Computed values

Task: estimate the PBEsol+D3(BJ) result for AlGaNP [R3m] (at 2.5 GPa) (remark: without LO-TO splitting).
Answer: highest zone-center phonon frequency 555 cm-1

Q: What does r2SCAN give for Cs₂F₆MoNa [Fm3̄m] (remark: without LO-TO splitting)?
A: The highest zone-center phonon frequency is 505 cm-1.

Q: What does PBE give for a nanosheet of Se₂V (remark: without LO-TO splitting)?
A: The highest zone-center phonon frequency is 352 cm-1.

Task: estimate the PBEsol result for HfN₃Zr₂ [P3̄m1] (remark: without LO-TO splitting).
Answer: highest zone-center phonon frequency 531 cm-1

Q: What does MACE-MPA-0 (machine-learned potential) give for GaNbO₄ [Pmc2₁] (remark: without LO-TO splitting)?
A: The highest zone-center phonon frequency is 741 cm-1.

Task: estimate the r2SCAN result for InGaPAs [R3m] (+1.5% uniaxial strain along [0001]) (remark: without LO-TO splitting).
Answer: highest zone-center phonon frequency 316 cm-1

Q: What does MACE-MPA-0 (machine-learned potential) give for PdNi2ZnSb4 [P2/m] (remark: without LO-TO splitting)?
A: The highest zone-center phonon frequency is 219 cm-1.

Task: estimate the PBE result for zircon-type O₄SiZr (-3% uniaxial strain along [110]) (remark: without LO-TO splitting).
Answer: highest zone-center phonon frequency 978 cm-1
As measured, unstrained O4SiZr (zircon, tetragonal, I41/amd) has a highest zone-centre phonon of 1008 cm⁻¹ (Raman spectroscopy).

Q: What does MACE-MPA-0 (machine-learned potential) give for CaLiNiP2 [I-4m2] (remark: without LO-TO splitting)?
A: The highest zone-center phonon frequency is 460 cm-1.

Task: estimate the PBEsol result for Al₂GaLuO₆ [Cm] (remark: without LO-TO splitting).
Answer: highest zone-center phonon frequency 798 cm-1

Task: estimate the SevenNet-l3i5 (machine-learned potential) result for CrN₂V [P4/mmm] (remark: without LO-TO splitting).
Answer: highest zone-center phonon frequency 512 cm-1

Q: What does PBEsol give for cubic H₂Ti (remark: without LO-TO splitting)?
A: The highest zone-center phonon frequency is 1320 cm-1.

Task: estimate the PET-OMAD-S+D3(BJ) (machine-learned potential) result for wurtzite ClCu [P6₃mc] (-1.6% uniaxial strain along [1-100]) (remark: without LO-TO splitting).
Answer: highest zone-center phonon frequency 294 cm-1
In experiments on unstrained ClCu (F-43m), the highest zone-centre phonon is 173 cm⁻¹ (single crystal, 80 K, Raman).

Task: estimate the SevenNet-l3i5 (machine-learned potential) result for N₄Si₃Zr [R3̄m] (remark: without LO-TO splitting).
Answer: highest zone-center phonon frequency 700 cm-1

Task: estimate the LDA result for a nanosheet of MoReS₄ (+3% biaxial strain in its plane) (remark: without LO-TO splitting).
Answer: highest zone-center phonon frequency 424 cm-1

Q: What does PBEsol give for rock-salt AgCl (remark: doubtful; without LO-TO splitting)?
A: The highest zone-center phonon frequency is 103 cm-1.
Measurements on it find a highest zone-centre phonon of 119 cm⁻¹ (25 K, far-infrared reflection).

Task: estimate the PBE+D3(BJ) result for cubic Br₃CsSn [Pm3̄m] (-1% uniaxial strain along [110]) (remark: without LO-TO splitting).
Answer: highest zone-center phonon frequency 57 cm-1

Task: estimate the r2SCAN result for BaZnF4 [Cmc21] (+1% uniaxial strain along [100]) (remark: without LO-TO splitting).
Answer: highest zone-center phonon frequency 491 cm-1

Q: What does PBE give for anatase O₂Ti [I4₁/amd] (-1% uniaxial strain along [110]) (remark: without LO-TO splitting)?
A: The highest zone-center phonon frequency is 610 cm-1.
As measured, unstrained O2Ti (anatase, I41/amd) has a highest zone-centre phonon of 639 cm⁻¹ (powder, Raman).

Task: estimate the SevenNet-l3i5 (machine-learned potential) result for cassiterite (O₂Sn) (+1% biaxial strain in the (001) plane) (remark: without LO-TO splitting).
Answer: highest zone-center phonon frequency 707 cm-1
Experimentally, unstrained O2Sn (rutile, P42/mnm) has a highest zone-centre phonon of 782 cm⁻¹ (single crystal, B2g, Raman active).

Q: What does PBE give for cubic perovskite HfO₃Pb (remark: without LO-TO splitting)?
A: The highest zone-center phonon frequency is 546 cm-1.

Q: What does PBE give for TlInP2 [R3m] (+2% biaxial strain in the (11-20) plane) (remark: without LO-TO splitting)?
A: The highest zone-center phonon frequency is 284 cm-1.

Task: estimate the MACE-MPA-0 (machine-learned potential) result for LuSi2 [P6/mmm] (+1.5% biaxial strain in the (0001) plane) (remark: without LO-TO splitting).
Answer: highest zone-center phonon frequency 396 cm-1

Q: What does PBE give for cubic BaZrO3 [Pm-3m] (+2.4% biaxial strain in the (110) plane, other dimensions held) (remark: without LO-TO splitting)?
A: The highest zone-center phonon frequency is 438 cm-1.
Experiment gives unstrained BaZrO3 (cubic perovskite, Pm-3m) a highest zone-centre phonon of 516 cm⁻¹ (single crystal, infrared reflectivity with Kramers-Kronig analysis).

Task: estimate the GFN1-xTB (tight binding) result for Ge₇Sn [P3m1] (remark: without LO-TO splitting).
Answer: highest zone-center phonon frequency 242 cm-1
Experimentally, Ge0.875Sn0.125 (alloy, diamond cubic, biaxially strained, Fd-3m) has a highest zone-centre phonon of 295 cm⁻¹ (film, 125 K, Raman spectroscopy).

Task: estimate the PBE result for cubic perovskite KNbO₃ (-1.5% biaxial strain in the (110) plane) (remark: without LO-TO splitting).
Answer: highest zone-center phonon frequency 504 cm-1
Measurements on unstrained KNbO3 (cubic, Pm-3m) find a highest zone-centre phonon of 815 cm⁻¹ (1180 K, LO3 mode, IR reflectance).

Task: estimate the LDA result for Cr₃InN [Pm3̄m] (remark: without LO-TO splitting).
Answer: highest zone-center phonon frequency 608 cm-1

Q: What does MACE-MPA-0+D3(BJ) (machine-learned potential) give for γ-InSe [R3m] (remark: without LO-TO splitting)?
A: The highest zone-center phonon frequency is 222 cm-1.
In experiments on InSe (R3m), the highest zone-centre phonon is 225 cm⁻¹ (γ (3R), single crystal, A1 nonpolar mode, Raman scattering).

Q: What does PBE+D3(BJ) give for MoS₃SeW [P3m1] (+0.5% biaxial strain in the (0001) plane) (remark: without LO-TO splitting)?
A: The highest zone-center phonon frequency is 441 cm-1.

Q: What does PET-OMat-S (machine-learned potential) give for AlCu₃Zn₂ [P4/mmm] (remark: without LO-TO splitting)?
A: The highest zone-center phonon frequency is 282 cm-1.

Q: What does PBE give for wurtzite ZnTe [P63mc] (+2.4% biaxial strain in the (0001) plane, other dimensions held) (remark: without LO-TO splitting)?
A: The highest zone-center phonon frequency is 160 cm-1.
When unstrained ZnTe (zinc blende, F-43m) is measured, the highest zone-centre phonon is 177 cm⁻¹ (single crystal, 300 K, off-resonance Raman).

Task: estimate the PET-MAD-S 1.6 (machine-learned potential) result for Hg₂Pb₂S₅Sn [R3m] (remark: without LO-TO splitting).
Answer: highest zone-center phonon frequency 230 cm-1